Computed values

Formula & Space group & Case & Theory & Remark & Result & experiment \\
\hline
Mo1 Se8 Ti1 W2 & No. 25 & - & LDA & - & electronic DOS in a window of about ±0.4 eV centered on the Fermi energy 0.317 states/eV per atom & - \\
MgZrO3 & Cm & -3.6% biaxial strain in the (001) plane, other dimensions held & r2SCAN & - & mean nearest-neighbour distance 1.985 Å; shortest Zr–X distance (X in the first shell) 1.957 Å; longest Zr–neighbour distance in the first coordination sphere 2.254 Å & - \\
Bi2 O6 Ru1 Ti1 & No. 148 & - & PBE & doubtful: it includes the strain energy of another functional's geometry & formation energy per atom -1.5 eV/atom & - \\
Ag2TaNbO6 & R3 & +1.5% biaxial strain in the (0001) plane & HSE06@PBE & - & calculated smallest direct gap 3.899 eV & - \\
VPt2Si3 & Pmc21 & - & r2SCAN & - & longest Si–neighbour distance in the first coordination sphere 2.958 Å & - \\
SbNbP2Cl2 & P-6m2 & - & PBE+D3(BJ) & - & electronic DOS in a window of about ±0.2 eV centered on the Fermi energy 0.506 states/eV per atom & - \\
Ag1 Ni4 Zn5 & No. 123 & uniaxial [110] strain of +1.5%, laterally clamped & PBE & - & mean nearest-neighbour distance 2.542 Å; shortest Ag–X distance (X in the first shell) 2.761 Å; longest Ag–neighbour distance in the first coordination sphere 2.894 Å & - \\
Ba2 Ir1 La1 O6 & No. 225 & - & LAK & - & magnetic moment 0.2 Bohr magnetons per atom & - \\
C5 Si1 Sn6 & No. 8 & P = 4 GPa & r2SCAN & - & electronic DOS in a window of about ±0.4 eV centered on the Fermi energy 0.248 states/eV per atom & - \\
HfSi7C8 & P3m1 & - & PBEsol & - & electron band mass 1.13 m₀ & - \\
As1 Nb2 P3 Ta2 & No. 8 & +2.4% biaxial strain parallel to (010) & PBEsol & - & longest Nb–neighbour distance in the first coordination sphere 2.632 Å; out-of-plane strain ε$_⊥$ for the (010) orientation -1.927 % & - \\
PdPtS2 & C2/m & - & PBE+D3(BJ) & - & calculated band gap 0.0 eV & - \\
Mo1 S2 & - & 2D form, uniaxial strain of +1.6% in the sheet plane, transverse to the shortest primitive vector, no Poisson relaxation & SevenNet-l3i5 (machine-learned potential) & - & strain energy 2.583 meV/atom; uniaxial stress as force per unit width (positive for tension) 1.739 N/m & - \\
Ba2NbSnO6 & P4/mmm & +0.75% biaxial strain in the (001) plane & PBE & - & V/N 15 Å^3/atom & - \\
Hf1 S2 Se2 Zr1 & - & 2D form, under an in-plane biaxial strain of -1% & PBE & - & strain energy 2.244 meV/atom; average in-plane stress (tensile positive) -0.917 N/m & - \\
C1 Ge1 Si2 & No. 8 & -2.4% biaxial strain parallel to (010) & PBE & - & calculated band gap 0.0 eV & - \\
TaNb5N6 & Cm & +1.5% biaxial strain in the (001) plane & PBEsol & - & electronic DOS in a window of about ±0.4 eV centered on the Fermi energy 0.213 states/eV per atom & - \\
K3 O8 Ta1 & No. 121 & (001) biaxial strain, ε$_∥$ = +1.5%, ε$_⊥$ = 0 & r2SCAN & without LO-TO splitting & highest optical phonon frequency at Γ 899 cm⁻¹ & unstrained K3 O8 Ta1 (I-42m): highest zone-centre phonon 833 cm⁻¹ (powder, room-temperature Raman) \\
Co3 Ir1 Si4 & No. 146 & -3% biaxial strain parallel to (0001) & GFN1-xTB (tight binding) & without LO-TO splitting & highest optical phonon frequency at Γ 429 cm⁻¹ & - \\
Hf1 O6 Pb2 Ti1 & No. 99 & +0.75% biaxial strain parallel to (100) & AM05 & - & electron band mass 0.50 m₀ & - \\
Ba2 O6 Sn1 Zr1 & No. 225 & uniaxial strain ε = -0.75% along [111] & rigid-ion Morse (force field) & - & strain energy 0.582 meV/atom; stress along the uniaxial loading direction (positive for tension) -1.726 GPa & - \\
Nb1 O4 Ti1 & No. 115 & - & PET-OMat-S (machine-learned potential) & - & V/N 11 Å^3/atom & - \\
Bi & P63/mmc & - & LDA & - & electronic DOS in a window of about ±0.2 eV centered on the Fermi energy 0.598 states/eV per atom; mean Fermi velocity ⟨v$_F$⟩ 11.85 10⁵ m/s; structural energy difference relative to the R$\bar{3}$m form 127.4 meV/atom & - \\
PtPd3CuAl3 & P4mm & -1.2% biaxial strain in the (100) plane & r2SCAN & - & calculated band gap 0.0 eV & - \\